Computed values

formula & space group & measured & method & volume [Å³ per atom] \\
\hline
fluorite CeO$_2$ & - & volume = 13.19 Å³/atom (295 K, diffraction) & GGA-PBE & 14 \\
LiLaCrO$_4$ & No. 129 & - & PBE+U & 12 \\